DFT results

monoclinic H4P2Sr3 (P21/m, #11) | DFT (r2SCAN) | cell volume per atom 19.9 Å3/atom
orthorhombic BeP2Si (Pna21, #33) | r2SCAN+rVV10 | cell volume per atom 16.6 Å3/atom
monoclinic IrOsS2SbTe (P21, #4), spin-restricted | r2SCAN+rVV10 | cell volume per atom 18.4 Å3/atom
monoclinic UO2Cl2·H2O (P21/m, #11) | r2SCAN+rVV10 | cell volume per atom 16.8 Å3/atom
triclinic Cr8HgO32Pb7 (P1, #1) | DFT (r2SCAN) | cell volume per atom 14.6 Å3/atom
hexagonal As3Ba4CsLi3 (P-6m2, #187) | r2SCAN+rVV10 | cell volume per atom 36.0 Å3/atom
monoclinic Al5Mo2SiTi (C2, #5) | DFT (r2SCAN) | cell volume per atom 15.1 Å3/atom
trigonal Ba3MgO6Zn2 (P3112, #151) | DFT (r2SCAN) | cell volume per atom 16.8 Å3/atom
alpha-bismuth tetratitanate | DFT (r2SCAN) | cell volume per atom 12.3 Å3/atom; vs experiment: volume = 12.19 Å³/atom (diffraction)
cubic Al4Ni5Si4 (P-43m, #215) | DFT (r2SCAN) | cell volume per atom 12.9 Å3/atom
orthorhombic SiW (Pnma, #62) | DFT (r2SCAN) | cell volume per atom 15.0 Å3/atom
L12 HfPt3 (Pm-3m) | DFT (r2SCAN) | cell volume per atom 16.1 Å3/atom; vs experiment: HfPt3 (P63/mmc): volume = 15.83 Å³/atom (diffraction)